Computed values

Formula, Symmetry, Case, measured, Functional, Remark, Result
Ti₂WAl, P4/mmm, "Ni-for-Al substitution (Ni_Al), 1 out of 8", -, r2SCAN, -, density of states within about 0.4 eV of the Fermi energy 0.707 states/eV per atom
GaPb₇S₄Te₄, Cm, small pair separation, -, HSE06, doubtful: it includes the strain energy of another functional's geometry, E(pair) − E(isolated defects) -0.456 eV
β-CuCNS, P6₃mc, "Si-for-N substitution (Si_N), 1 out of 8", -, r2SCAN, -, a 3.777 angstrom; cell parameter along the c axis 11.12 angstrom; average distance from the dopant site to its nearest neighbor 1.640 angstrom; volume change per atom 1.393 %
B1 neodymium(III) nitride (1 1 0), -, d_slab = 3.5 Å, -, r2SCAN, -, surface energy per unit area 1.09 J/m2
SrAu₅Ga, I-4m2, -, -, HSE06, doubtful: it includes the strain energy of another functional's geometry, formation energy from the elements -0.41 eV atom⁻¹
anti-CdCl2-type dicesium oxide (11-20), -, d_slab = 12.4 Å, -, LDA (VWN), doubtful: it includes the strain energy of another functional's geometry, surface energy per unit area 0.27 J/m2
vacancy-ordered double perovskite cesium hexabromotellurate(IV), Fm-3m, -, volume 35.71 Å³/atom (diffraction), HSE06, -, volume per atom 39.1 Å3/atom
ScTiCu₄GaAl, P4/mmm, "Pb-for-Al substitution (Pb_Al), 1 out of 4", -, GAM, -, density of states within about 0.4 eV of the Fermi energy 0.346 states/eV per atom